DFT results

crystal  symmetry  system  expt.  functional  VBM depth below vacuum [eV]
NaCd$_4$P$_3$  R-3m  (11-20) slab, 10.8 Å slab  -  r2SCAN  4.77
rhombohedral CaHgI2  R-3m, No. 166  (11-20) surface plane, 11.0 Å thick  -  WC  4.13
Ga$_2$BN$_3$  Imm2  (100) slab, 7.4 Å slab  -  vdW-DF2  5.63
CaMgSi$_2$P$_4$  I-4  (100) slab, 9.5 Å slab  -  PBEsol  5.29
Cs$_2$HOCl  -  (010) thin film, film thickness ~9 Å, plane indexed on the ordered lattice  -  PBEsol  4.64
Sc$_3$Ga$_2$N$_5$  Immm  (001) slab, 7.7 Å slab  -  HISS  3.41
Al$_2$CO  I-42d  (110) slab, 4.7 Å slab  -  LDA  5.00
Pb2SeTe  I41/amd  (100) surface, 6.3 Å film  -  PBEsol  4.39
KNa$_2$VSe$_4$  -  (100) thin film, ~11 Å thick, indexed on the ordered crystal's axes, outermost Se replaced by S  -  HSE06  6.11
AlN  P4$_2$/mnm  (110) slab, 13.1 Å slab  AlN (P63mc): ionisation energy = 9.5 eV (air-exposed epitaxial film, unchanged after sputter and anneal, synchrotron ARUPS)  AM05  5.64
YPSe$_4$  P-1  nanosheet, 1L  -  HLE17  7.49
Y$_8$C$_4$Bi  C2/m  (110) slab, 6.9 Å slab  -  r2SCAN  2.93
RbNaPb$_2$As$_2$  P3m1  (11-20) slab, 10.7 Å slab  -  AM05  3.06
Ba$_6$PtS$_5$  C2/m  (010) slab, 13.4 Å slab  -  HSE06  4.51
Sr$_2$ZnO$_3$  C2/c  (001) slab, 11.8 Å slab  -  PBEsol  4.54
HgHI  P1  nanosheet, 1L  -  LDA  6.26
BaCuSeF  P4/nmm  (100) slab, 6.2 Å slab  BaCuSeF (P4/nmm): ionisation energy = 5.17 eV (film, XPS/UPS)  vdW-DF2  3.55
PbO$_2$  C2/m  (100) slab, 7.8 Å slab  -  optB86b-vdW  7.80
CsHgTlCl$_6$  P312  (11-20) slab, 3.4 Å slab  -  HSE06  8.21
Li$_2$HCl  R-3m  (11-20) slab, 11.6 Å slab  -  r2SCAN+D3(BJ)  5.64
Ba$_2$Sr$_2$P$_2$O  I4/mmm  (100) slab, 9.6 Å slab  -  r2SCAN  2.27
Rb$_2$HOBr  P2$_1$/m  (100) slab, 13.1 Å slab  -  r2SCAN+D4  4.42
BaZnTiSe4  -  (100) film, about 12 Å thick (on the ordered crystal's own axes)  -  TM  5.84
NaErCl4  P2/c  (001) surface, 6.8 Å film  -  PBEsol  7.42
Na$_3$NbSe$_4$  I-43m  (001) slab, 7.4 Å slab  -  AM05  5.90
CaZnPH  R-3m  (11-20) slab, 4.0 Å slab  -  PBEsol  4.40
MgZnO$_2$  -  (001) thin film, thickness ≈ 12 Å, indexed as {110} in the underlying cubic cell  -  PBEsol  5.85
In$_3$Al$_2$N$_4$As  R3m  (11-20) slab, 5.3 Å slab  -  r2SCAN+SOC  5.07
HfSnS$_3$Se  Imm2  (110) slab, 15.6 Å slab  -  LDA  6.03
CaZnAs  C2/m  (110) surface, 11.6 Å film  -  PBEsol  3.22
RuIr$_2$Cu$_2$Al$_4$  I-4m2  (100) slab, 4.0 Å slab  -  HSE06  4.48
SrAlSiH  -  (11-20) film, about 8 Å thick, with Br for the outermost H  -  HSE06  4.66